DFT results

Ge2Ni2Pt3Si3 [Cmmm, No. 65], external pressure of 16 GPa
functional: LDA
volume: 13.0 Å³/atom

AlAs3Ga2 [Imm2, No. 44], -2% equibiaxial strain in (001)
functional: PBEsol
volume: 22.3 Å³/atom

BiNaTe2 [I41/amd, No. 141]
functional: PBE
calculated smallest direct gap: 0.464 eV

MoPt2W [Pmm2, No. 25]
functional: PBEsol
density of states within about 0.2 eV of the Fermi level: 0.700 states/eV per atom
mean Fermi velocity: 3.734 10⁵ m/s

CoPt2Si6 [I4/mmm, No. 139]
functional: PET-OMat-S (machine-learned potential)
formation energy: -0.44 eV/atom

Ga2La [P6/mmm, No. 191], -0.5% equibiaxial strain in (0001)
functional: PBEsol
volume: 23.1 Å³/atom
experiment: unstrained Ga2La (P6/mmm): volume = 23.79 Å³/atom (diffraction)

Cu3S2Se [P-6m2, No. 187]
functional: SevenNet-l3i5 (machine-learned potential)
remark: without LO-TO splitting
highest zone-center phonon frequency: 348 cm-1

AlMn2Nb [Fm-3m, No. 225]
functional: PBEsol
density of states within about 0.2 eV of the Fermi level: 0.763 states/eV per atom
mean Fermi velocity: 2.339 10⁵ m/s
spin polarisation near the Fermi level: -92.56 %
largest spin moment on one atom: 1.156 μB

GaInNSb [P3m1, No. 156], -0.5% equibiaxial strain in (0001)
functional: PET-OMat-S (machine-learned potential)
energy relative to the unstrained cell: 0.431 meV/atom
mean in-plane stress, positive in tension: -0.640 GPa

HfZrAs4 [Pmn21], +3% biaxial strain in the (100) plane
functional: rSCAN
density of states within about 0.4 eV of the Fermi level: 0.155 states/eV per atom

Al2As2GaP [I-4m2, No. 119]
functional: PBE
volume: 22.7 Å³/atom

Si7Sn [P3m1, No. 156]
functional: PBEsol
lowest optical phonon at the zone centre (negative if imaginary): 56.18 cm⁻¹

Ag2BrI [P4/nmm, No. 129]
functional: PBE
volume: 27.2 Å³/atom

ThSb2 [P4/nmm]
functional: r2SCAN
density: 8.822 g/cm³
mean distance to the nearest neighbour: 3.187 Å
lattice constant a: 4.407 Å
lattice constant c: 9.217 Å
mean distance from the Sb site to its first shell of neighbours: 3.241 Å
experiment: a = 4.34, c = 9.15 Å (C38)

O4SiSn [P-6m2, No. 187], lattice parameters set to GeSiO4 values
functional: HSE06
calculated band gap: 6.05 eV

2H-MoTe2 [P63/mmc]
functional: LDA (VWN)
calculated band gap: 0.69 eV
experiment: band gap = 1.0 eV (2H)

AlAsBi2In2 [P-6m2, No. 187], external pressure of 1 GPa
functional: LDA
lattice constant a: 4.443 Å
lattice constant c: 11.04 Å
density: 6.596 g/cm³
mean distance to the nearest neighbour: 2.693 Å
mean distance from the Al site to its 3 nearest neighbours: 2.565 Å

AlGa2InO6 [R3, No. 146], lattice parameters set to ScInGa2O6 values
functional: LDA
mean electron effective mass: 0.22 m_e

AlGaO6Sc2 [P-6m2, No. 187], -1.2% equibiaxial strain in (11-20)
functional: PBEsol
lattice constant a: 3.237 Å
lattice constant c: 11.48 Å
density: 4.452 g/cm³
mean distance to the nearest neighbour: 1.924 Å
shortest distance from O to its first shell of neighbours: 1.838 Å
longest distance from O to its first shell of neighbours: 2.129 Å

PtSb2 [P31m, No. 157], lattice parameters set to PtBi2 values
functional: r2SCAN+rVV10
calculated band gap: 0.00 eV
experiment: unstrained PtSb2 (Pa-3): band gap = 0.1 eV

L10 AgAu [P4/mmm], +1% uniaxial strain along [100]
functional: PBE
volume: 18.0 Å³/atom

MnBi2O6 [P42/mnm]
functional: r2SCAN
net magnetic moment: 0.29 μB/atom

Cu6Ir3Pt [P-6m2, No. 187], +1.2% equibiaxial strain in (0001)
functional: PBEsol
density of states within about 0.2 eV of the Fermi level: 0.973 states/eV per atom
mean in-plane stress, positive in tension: 5.281 GPa

Ti2GeSi [P4/mmm], at 8 GPa
functional: PBE
density: 5.662 g/cm³
mean distance to the nearest neighbour: 2.691 Å
mean distance from the Ti site to its 14 nearest neighbours: 2.880 Å

BiCs2F6Rb [Fm-3m, No. 225]
functional: MS2
calculated smallest direct gap: 5.105 eV

O4SiZr [Cmmm, No. 65], lattice parameters set to TiSiO4 values
functional: PBE
mean distance to the nearest neighbour: 1.794 Å
mean distance from the Zr site to its 6 nearest neighbours: 2.016 Å

wurtzite MgO [P63mc], +3.38% shear strain between [1-100] and [11-20]
functional: rigid-ion Morse (force field)
lowest optical phonon at the zone centre (negative if imaginary): 154.6 cm⁻¹

In2SeS [P-6m2], P-6m2 order with 0% unlike pairs
functional: MACE-MPA-0+D3(BJ) (machine-learned potential)
formation energy: -0.55 eV/atom

CdO6Pb5, freestanding sheet, uniaxially strained in-plane by -0.5%, normal to a shortest lattice vector
functional: PET-MAD-S 1.6 (machine-learned potential)
energy relative to the unstrained cell: 0.027 meV/atom
uniaxial stress, positive in tension: -0.044 N/m

O6Si2Sn [C2, No. 5], +1.5% equibiaxial strain in (001)
functional: PBEsol
volume: 14.4 Å³/atom

S2Sn [I-42d, No. 122]
functional: PBEsol
remark: without LO-TO splitting
highest zone-center phonon frequency: 347 cm-1
experiment: S2Sn (P-3m1): highest zone-centre phonon = 339 cm⁻¹ (single crystal, room-temperature far-infrared reflectivity)

AlBP2 [R3m, No. 160]
functional: LDA
calculated band gap: 0.48 eV